First-principles data

crystal & space group & system & theory & remark & result & experiment \\
\hline
trigonal NbW₃SSe₇ & P3m1, no. 156 & +2% strain along [11̄00], no Poisson relaxation & PBE & - & density of states within about 0.4 eV of the Fermi level 0.208 states/eV per atom & - \\
Y2Mn2O7 & Fd-3m & +1.5% biaxial strain in the (001) plane & PBE+U & - & net moment 0.55 μB/atom & unstrained Y2Mn2O7 (Fd-3m): saturation moment per atom 0.4818 μB (powder, 5 K, magnetization versus field) \\
rhombohedral ordered CdS₀.₅Te₀.₅ & R3m, no. 160 & +3% strain along [11̄00], no Poisson relaxation & PBE & - & energy relative to the unstrained cell 5.417 meV/atom; uniaxial stress, positive in tension 1.795 GPa & - \\
hexagonal NaSnP & P6₃mc, no. 186 & - & PBEsol & - & volume 25.1 Å³/atom & - \\
monoclinic MgTiSe₃ & Cm, no. 8 & - & MACE-MPA-0 (machine-learned potential) & without LO-TO splitting & top optical phonon 279 cm-1 & - \\
monoclinic TaNbO₅ & P2₁/m, no. 11 & strained +3.38% in shear between [100] and [010] & PBE & - & calculated band gap 2.05 eV & - \\
Mg2ZrGeO6 & R3 & - & SevenNet-0 (machine-learned potential) & - & elastic constant C44 63.31 GPa; Poisson's ratio (Hill average) 0.284; longitudinal speed of sound in a polycrystal 7.062 km/s; transverse speed of sound in a polycrystal 3.877 km/s; elastic Debye temperature 578.4 K & - \\
rhombohedral ScAlO₃ & R32, no. 155 & - & MACE-MPA-0+D3(BJ) (machine-learned potential) & - & bulk modulus 198 GPa & ScAlO3 (orthorhombic perovskite, Pnma): bulk modulus 232 GPa (298 K) \\
hexagonal PtSi & P6₃mc, no. 186 & - & PW91 & - & energy of formation -0.38 eV/atom & PtSi (Pnma): formation enthalpy -120 kJ/mol, or -0.62 eV/atom (298.15 K) \\
cubic Ag2O & Pn-3m & -1.6% biaxial strain in the (001) plane & PBEsol & - & energy relative to the unstrained cell 0.023 meV/atom; mean in-plane stress, positive in tension -0.072 GPa & - \\
monoclinic Ru₃AuAlB₇ & Pm, no. 6 & under biaxial strain of -1% in the (001) plane & PBEsol & - & lattice constant a 3.988 Å; lattice constant b 2.885 Å; lattice constant c 10.54 Å; density 8.268 g/cm³; mean distance to the nearest neighbour 1.979 Å; shortest distance from B to its first shell of neighbours 1.785 Å & - \\
rhombohedral GeBi₂Te₄ & R3̄m, no. 166 & under 4 GPa pressure & r2SCAN+rVV10 & - & volume 29.8 Å³/atom & GeBi2Te4 (R-3m) at ambient pressure: volume 29.61 Å³/atom (diffraction) \\
Ga2AsSb & Pmn21 & - & PBEsol & - & energy of formation -0.20 eV/atom & - \\
tetragonal SnO₂ & I4₁/amd, no. 141 & lattice fixed to that of TiO₂ & PBE & - & static permittivity 9.6 & unstrained SnO2 (cassiterite, P42/mnm): static permittivity 14 (natural mineral, dielectric-liquid separation method) \\
PbSnO2S & P4/mmm & - & PBE & - & density 7.360 g/cm³; mean distance to the nearest neighbour 2.340 Å; lattice constant a 4.135 Å; lattice constant c 5.145 Å; mean distance from the Sn site to its 4 nearest neighbours 2.068 Å & - \\
SnMgO₂ & - & free-standing 2D crystal & LDA & without LO-TO splitting & top optical phonon 646 cm-1 & - \\
tetragonal MgCr₂O₄ & I4₁/amd, no. 141 & under biaxial strain of +2% in the (001) plane & r²SCAN & - & lattice constant a 6.044 Å; lattice constant c 8.033 Å; density 4.353 g/cm³; mean distance to the nearest neighbour 1.983 Å; shortest distance from Mg to its first shell of neighbours 1.977 Å; longest distance from Mg to its first shell of neighbours 1.977 Å & unstrained MgCr2O4 (I41/amd): a = 5.892, c = 8.317 Å (diffraction); unstrained MgCr2O4 (magnesiochromite (spinel), Fd-3m): density 4.39 g/cm³ \\
19H-SiC & - & under biaxial strain of +2.25% in the (112̄0) plane & r²SCAN & - & lattice constant a 3.125 Å; lattice constant c 48.91 Å; density 3.102 g/cm³; mean distance to the nearest neighbour 1.898 Å; shortest distance from C to its first shell of neighbours 1.897 Å; longest distance from C to its first shell of neighbours 1.932 Å & unstrained SiC (trigonal): density 3217 kg/m³, or 3.217 g/cm³ (293 K); unstrained SiC (α, 19-layer, P3m1): a = 3.073, c = 47.75 Å \\
TiO2(B) & C2/m & -2% biaxial strain in the (001) plane & GFN1-xTB (tight binding) & - & energy relative to the unstrained cell 8.394 meV/atom; mean in-plane stress, positive in tension -6.573 GPa & - \\
tetragonal LiAu₆Cd & P4/mmm, no. 123 & - & PBEsol & - & lattice constant a 4.056 Å; lattice constant c 8.104 Å; density 16.21 g/cm³; mean distance to the nearest neighbour 2.828 Å & - \\
monoclinic HfNbN₂ & C2/m, no. 12 & +2.4% strain along [100], no Poisson relaxation & PBE & - & mean distance to the nearest neighbour 2.241 Å; shortest distance from Hf to its first shell of neighbours 2.248 Å; longest distance from Hf to its first shell of neighbours 2.294 Å & - \\
tetragonal CsRbClI & P4mm, no. 99 & -3.6% biaxial strain parallel to (001), zero out-of-plane strain & PBEsol & without LO-TO splitting & top optical phonon 114 cm-1 & - \\
Si3Ge2Sn & P3m1 & - & LDA & doubtful: the gap is so narrow that the bands may be inverted & hole mass (harmonic mean over directions) 0.150 m_e & - \\
monoclinic Sb₄P₃I₃ & Pm, no. 6 & under 2 GPa pressure & PBEsol & - & longest distance from Sb to its first shell of neighbours 3.217 Å; change in volume -6.805 % & - \\
Ga₂SeTe₂ & - & free-standing 2D crystal & PBE & - & work function 5.10 eV & - \\
rhombohedral Sc₂In₂Al₃N₇ & R3m, no. 160 & - & r²SCAN & - & hole mass (harmonic mean over directions) 0.733 m_e & - \\
trigonal CSi₂ & P3̄m1, no. 164 & - & LDA & - & density of states within about 0.2 eV of the Fermi level 0.230 states/eV per atom & - \\
orthorhombic InSb & Pmmn, no. 59 & ε_[010] = -2%, uniaxial & PET-OMAD-S (machine-learned potential) & - & energy relative to the unstrained cell 3.891 meV/atom; uniaxial stress, positive in tension -2.194 GPa & - \\
trigonal Hg₂Cd₂S₃Se & P3m1, no. 156 & lattice fixed to that of Hg₂Zn₂S₃Se & PBE+D3(BJ) & - & calculated band gap 0.00 eV & - \\
hexagonal Na₂NI & P6̄m2, no. 187 & - & rev-vdW-DF2 & - & density of states within about 0.2 eV of the Fermi level 0.318 states/eV per atom & - \\
TiCu & P63/mmc & - & PBEsol & - & lowest optical phonon at the zone centre (negative if imaginary) 78.21 cm⁻¹ & - \\
orthorhombic HfSnO₄ & Pmmn, no. 59 & under 8 GPa pressure & MACE-MPA-0 (machine-learned potential) & - & volume 10.9 Å³/atom & - \\